InCu₃O₂ (#3), uniaxial strain ε = +1.2% along [100] by PET-MAD-S 1.6 (machine-learned potential) -> mean atomic volume 15.2 Å³/atom
ordered Sc₀.₅Ga₀.₅N (#166) by PBEsol -> mean atomic volume 10.3 Å³/atom
ordered W₀.₇₅Mo₀.₂₅Se₂ (#44) by PBE+D3(BJ) -> mean atomic volume 19.8 Å³/atom
IrNiSi₂ (#31) by PET-OMAD-S (machine-learned potential) -> mean atomic volume 13.1 Å³/atom
LiBiO3 (R-3) by PBEsol -> mean atomic volume 12.4 Å³/atom
ordered Mg₀.₅Zn₀.₅O (#156), biaxially strained by -3% in the (0001) plane by SevenNet-l3i5 (machine-learned potential) -> mean atomic volume 11.9 Å³/atom
Li₃In (#225) by PET-MAD-S 1.6 (machine-learned potential) -> mean atomic volume 18.3 Å³/atom
Si₄CGe₃ (#38), uniaxial strain ε = +1.6% along [010] by GFN1-xTB (tight binding) -> mean atomic volume 19.8 Å³/atom
AlB₇N₈ (#44) by PBE+D3(BJ) -> mean atomic volume 9.5 Å³/atom
TiTaN₂ (#123) by PBE -> mean atomic volume 10.2 Å³/atom
fluorite-type cobalt disilicide (#225) by PBEsol -> mean atomic volume 12.6 Å³/atom [experiment: volume 12.87 Å³/atom (diffraction)]
LaGdO₂Te (#156) by MACE-MPA-0 (machine-learned potential) -> mean atomic volume 21.3 Å³/atom
HfTiGe2Si2 (F222) by rev-vdW-DF2 -> mean atomic volume 16.1 Å³/atom
LuNi₂Si₂ (#139) by PET-OMAD-S (machine-learned potential) -> mean atomic volume 14.1 Å³/atom
ordered Zr₀.₄Ti₀.₆N (#12), biaxially strained by +0.75% in the (001) plane by PBE -> mean atomic volume 10.8 Å³/atom
SnSiGeO6 (P2), at 4 GPa by LDA -> mean atomic volume 16.0 Å³/atom